Calculations on the vanadium zinc germanide VZn2Ge in P4/mmm with DFT-PBEsol yield a calculated band gap of 0.00 eV. Experimentally, unstrained Sc2O3 (Ia-3) has a band gap of 6.3 eV. With DFT-r2SCAN, we obtain for scandium oxide (Sc2O3) in R3m (uniaxial strain ∥ [11-20]: -2.4%) a calculated band gap of 3.46 eV. Calculations on the lead cadmium telluride Pb3CdTe4 in Imma with DFT-r2SCAN yield a calculated band gap of 0.27 eV. Calculations on the lanthanum manganese silicide LaMnSi2 in Cmcm (under biaxial strain of -2% in the (100) plane) with SCAN yield a calculated band gap of 0.00 eV. Experimentally, unstrained TaB2 (P6/mmm) has a band gap of 0 eV (metallic, no gap). With DFT-PBEsol, we obtain for AlB2-type tantalum diboride in P6/mmm (under biaxial strain of -0.75% in the (0001) plane) a calculated band gap of 0.00 eV. With DFT-HSE06, we obtain for titanium orthosilicate (TiSiO4) in P2 (uniaxial strain ∥ [010]: -2.4%) a calculated band gap of 5.34 eV. When In5P2As3 (alloy, F-43m) is measured, the band gap is 0.79 eV (film, 77 K, photoluminescence). Calculations on In5P2As3 in Imm2 (under biaxial strain of -0.75% in the (010) plane) with DFT (LDA) yield a calculated band gap of 0.00 eV. Calculations on the molybdenum tungsten oxide MoWO5 in I4mm with DFT-PBE yield a calculated band gap of 0.00 eV. With HSE06@PBE, we obtain for GeSi3O8 in C2/m a calculated band gap of 5.92 eV. As measured, ZnSnP2 (I-42d) has a band gap of 1.67 eV (295 K, band-to-band photoluminescence). Calculations on zinc tin phosphide (ZnSnP2) in Fdd2 (I-42d-type ordering) with DFT (LDA) yield a calculated band gap of 0.83 eV. With DFT (LDA), we obtain for the indium aluminum oxide InAlO3 in Cm (under biaxial strain of -3% in the (001) plane) a calculated band gap of 1.87 eV. Calculations on SrAl2HfO6 in P4/mmm with HSE06@PBE yield a calculated band gap of 3.96 eV. With DFT-PBEsol, we obtain for the hafnium zirconium nitride HfZr5N6 in P-6m2 ((10-10) plane strained biaxially by +2%, remaining dimensions unchanged) a calculated band gap of 0.00 eV. Calculations on K2NaSbCl6 in Fm-3m with HSEsol yield a calculated band gap of 3.83 eV. Calculations on intermetallic Zr3Nb3Ga2 in Pmm2 (constrained to the Ta3Nb3Ga2 lattice) with DFT-PBE yield a calculated band gap of 0.00 eV. Calculations on HfSSe in P3m1 (under biaxial strain of +1% in the (0001) plane) with DFT (LDA) yield a calculated band gap of 0.47 eV. When unstrained CdCl2 (R-3m) is measured, the band gap is 6.4 eV (single crystal, near-normal-incidence reflectance). Calculations on cadmium chloride (CdCl2) in R-3m ((0001) plane strained biaxially by +2%, remaining dimensions unchanged) with HSE06@PBE yield a calculated band gap of 4.64 eV. Calculations on the lithium zinc boride LiZnB2 in P-6m2 with DFT-r2SCAN yield a calculated band gap of 0.00 eV. Calculations on LaOH in Fddd (at a pressure of 9 GPa) with DFT-HSE06 yield a calculated band gap of 3.08 eV. With DFT-PBE, we obtain for the indium sodium oxide In3Na5O4 in Pmm2 (uniaxial strain ∥ [010]: -1%) a calculated band gap of 0.00 eV. Calculations on H4GaNF4 in I4/mcm with PBE0 yield a calculated band gap of 8.23 eV. Calculations on HfSnS4 in P21/m (on the lattice of HfTiS4) with PBE+U yield a calculated band gap of 0.00 eV. In the lab, PbBr2 (Pnma) shows a band gap of 4.1 eV (8 K, two-photon excitation spectroscopy). With GW (G0W0 from PBE), we obtain for PbBr2 in Cmce a calculated band gap of 3.71 eV. Calculations on PZT 50/50 (Pb2ZrTiO6) in P4mm (uniaxially strained by -3% along [001], zero transverse strain) with GLLB-SC yield a calculated band gap of 4.22 eV. With DFT (LDA), we obtain for the platinum palladium nickel silicide PtPdNi2Si4 in Pm (under biaxial strain of +2% in the (010) plane) a calculated band gap of 0.00 eV. When Ga0.6In0.4As (alloy, F-43m) is measured, the band gap is 0.9 eV (polycrystal, direct, n-type, extrapolated to 0 K, optical absorption). Calculations on the indium gallium arsenide In2Ga3As5 in C2 with HSE06@PBE yield a calculated band gap of 0.77 eV. With DFT (LDA), we obtain for W3SnSSe7 in P3m1 (under biaxial strain of -1.6% in the (0001) plane) a calculated band gap of 0.00 eV. With GW (G0W0 from PBE), we obtain for Na2BiSbO6 in R3 a calculated band gap of 3.28 eV. Calculations on elpasolite cesium silver indium chloride with DFT-PBEsol yield a calculated band gap of 0.79 eV. With DFT-PBE, we obtain for the aluminum hafnium zirconium silicide Al2HfZrSi2 in P-3m1 a calculated band gap of 0.00 eV. Measurements on GaAs (F-43m) find a band gap of 1.42 eV (298 K, direct). With DFT-HSE06, we obtain for gallium arsenide (GaAs) a calculated band gap of 0.92 eV. With TASK, we obtain for Sn2GeSe6 in P-31m ((0001) plane strained biaxially by +2.4%, remaining dimensions unchanged) a calculated band gap of 1.01 eV.